DFT results

Formula & Symmetry & Case & experimental value & Theory & Remark & Result \\
\hline
HfCo$_{2}$P$_{2}$(10$\bar{1}$1) slab & P$\bar{3}$m1 & film thickness 13.9 Å & - & rMS-RPBEl & doubtful: it includes the strain energy of another functional's geometry & γ$_{surf}$ 1.5 J m⁻² \\
TiV2Si6 & C222 & (001) surface, 6.4 Å film & - & LDA & - & vacuum work function 4.4 eV \\
Mg3Zn4O7 & Imm2 & neutral Zn vacancy (site 1 of 2), 28-atom cell & - & HSE06 & - & computed width of the largest electronic gap close to E$_{F}$ 1.887 eV; computed energy separation between the highest filled and lowest empty states 0.249 eV; net magnetic moment of the simulation cell (spin only) 2 μ_B; maximum spin magnetic moment on a single atom 0.445 μ_B \\
MoO$_{3}$ & P1 & neutral V$_{\mathrm{Mo}}$ center (site 2 of 4), 32-site supercell, μ_Mo at the Mo-rich limit & - & AM05 & doubtful: it includes the strain energy of another functional's geometry & formation energy E$_{f}$ 10.3 eV \\
Zr$_{2}$PdGe$_{2}$ & C2/m & Si$_{\mathrm{Ge}}$ center (next to 1 Ge, 3 Pd and 5 Zr), site fraction 1/12 & - & HSE06 & - & substitution energy E$_{sub}$ -0.4 eV \\
GaVO4 & Cmcm & (110) surface, 9.2 Å film & - & SOGGA & - & ionization potential 4.2 eV \\
SrBi$_{2}$O$_{6}$ & P$\bar{3}$1m & S$_{\mathrm{O}}$ center, site fraction 1/18 & undoped SrBi2O6 (P-31m): optical gap = 2.0 eV (diffuse reflectance) & HSE06 & - & computed width of the largest electronic gap close to E$_{F}$ 2.034 eV; computed energy separation between the highest filled and lowest empty states 2.034 eV \\
RuAg2Zn5 & C2/m & Ga substituting for Zn (next to 4 Ru and 8 Zn), 1 in 20 & - & vdW-DF-cx & doubtful: the average over energy may be far from the value at the Fermi level itself, and can even change the other way & electronic density of states near the Fermi level (within about 0.4 eV) 0.370 states/eV per atom \\
Sr$_{2}$CaGa$_{2}$P$_{4}$ & P1 & - & - & LDA & doubtful: it includes the strain energy of another functional's geometry & energy of mixing ΔE$_{mix}$ (reference states: Sr$_{3}$Ga$_{2}$P$_{4}$ and Ca$_{3}$Ga$_{2}$P$_{4}$, both in space group C2/c) 1.142 meV per atom \\
BaCuGa$_{2}$(001) slab & Cmcm & film thickness 14.2 Å & - & PBEsol & - & vacuum work function 3.4 eV \\
Zn2Cr3GaSe8 & R-3m & - & - & PBEsol & not the ground state & maximum spin magnetic moment on a single atom 2.856 μ_B \\
scheelite-type CaMoO$_{4}$(001) slab & - & film thickness 11.3 Å & - & WC & - & ionization potential 7.4 eV \\
Sr$_{2}$SnO$_{4}$ & Cmce & Si$_{\mathrm{Sn}}$ center, site fraction 1/4 & undoped Sr2SnO4 (Cmce): optical gap = 4.6 eV (roughly, at an unstated temperature, by optical absorption) & HSE06 & - & computed width of the largest electronic gap close to E$_{F}$ 4.658 eV; computed energy separation between the highest filled and lowest empty states 4.658 eV \\
SnGe$_{4}$Se$_{3}$Te$_{2}$ & P1 & neutral Se$_{\mathrm{Ge}}$ center (site 1 of 4), 30-atom simulation cell, with respect to the elemental phases & - & mBEEF & doubtful: it includes the strain energy of another functional's geometry & formation energy E$_{f}$ 1.4 eV \\
Fe$_{3}$Si$_{4}$ & C2/m & - & - & r²SCAN+rVV10 & - & computed E$_{g}$ 0.0 eV \\
Fe$_{2}$Pd$_{6}$Ag & - & film with its surfaces parallel to the (001) planes, thickness: approx. 8 Å, indexing: ordered cell, substitution: Ni for outermost Fe & - & HSE06 & - & vacuum work function 4.5 eV \\
Rh4CoGa5 & P4/mmm & (110) surface, 8.4 Å film & - & r2SCAN & - & electronic density of states near the Fermi level (within about 0.2 eV) 0.377 states/eV per atom; spin polarization near the Fermi level -5.71 %; maximum spin magnetic moment on a single atom 1.174 μ_B \\
CuTeSe & P213 & (001) surface, 9.4 Å film & - & BLYP & - & electronic density of states near the Fermi level (within about 0.2 eV) 0.713 states/eV per atom \\
AlB$_{2}$P$_{2}$As & - & film with its surfaces parallel to the (100) planes, thickness: approx. 9 Å, indexing: ordered cell, substitution: Sb for outermost As & - & HSE06 & - & computed E$_{g}$ 0.0 eV \\
CuBiO$_{3}$ & - & film with its surfaces parallel to the (100) planes, thickness: approx. 10 Å, indexing: ordered cell, substitution: Sb for outermost Bi & - & r2SCAN & - & electronic density of states near the Fermi level (within about 0.2 eV) 0.310 states/eV per atom \\
BaAu$_{2}$SnS$_{4}$ & I222 & - & - & r²SCAN+SOC & - & orientationally averaged effective hole mass (harmonic average) 0.829 mₑ \\
CaHgBr$_{2}$(11$\bar{2}$0) slab & R$\bar{3}$m & film thickness 14.5 Å & - & HSE06 & doubtful: the result may owe much to the strain of another method's geometry & computed lowest direct bandgap 2.572 eV \\
LuMn2Ge2 & I4/mmm & (100) surface, 3.8 Å film & - & PBEsol+SOC & - & vacuum work function 4.5 eV \\
In$_{2}$PAs(110) slab & P4/mmm & film thickness 11.1 Å & - & PBEsol+D3(BJ) & - & vacuum work function 4.7 eV \\
MnCo$_{6}$P$_{4}$ & P$\bar{6}$m2 & - & - & HSE12s & - & electronic density of states near the Fermi level (within about 0.4 eV) 0.339 states/eV per atom; spin polarization near the Fermi level 7.80 %; maximum spin magnetic moment on a single atom 4.345 μ_B \\
β-Nb$_{2}$C & - & Cr$_{\mathrm{Nb}}$ center, site fraction 1/18 & - & HSE06 & doubtful: it includes the strain energy of another functional's geometry & substitution energy E$_{sub}$ 2.5 eV \\
Hf$_{3}$S$_{4}$Te$_{2}$ & C2/m & atomically thin sheet, 1 monolayer & - & SG4 & doubtful: it includes the strain energy of another functional's geometry & formation enthalpy -1.3 eV/atom \\
SrCa$_{2}$Ir & Cmcm & neutral Ca$_{\mathrm{Sr}}$ center, supercell size: 24 atoms & - & HSE06 & - & electronic density of states near the Fermi level (within about 0.4 eV) 0.439 states/eV per atom \\
CaNi4Si6 & I-42m & (001) surface, 4.2 Å film & - & MACE-MPA-0 (machine-learned potential) & - & γ$_{surf}$ 1.4 J m⁻² \\
MgV2Rh3 & P4/mmm & (110) surface, 8.0 Å film & - & r2SCAN & - & ⟨d$_{NN}$⟩ 2.512 angstrom; vertical distance between the film's topmost and bottommost nuclei 6.810 angstrom; shortest interatomic distance 2.425 angstrom \\
Ag4TeO5 & I4/m & (001) surface, 7.8 Å film & - & HSE06 & - & ionization potential 6.4 eV \\
V$_{7}$Ru & Im$\bar{3}$m & neutral Ru$_{\mathrm{V}}$ center (next to 8 V), supercell size: 32 atoms & - & PBEsol & - & electronic density of states near the Fermi level (within about 0.4 eV) 1.153 states/eV per atom \\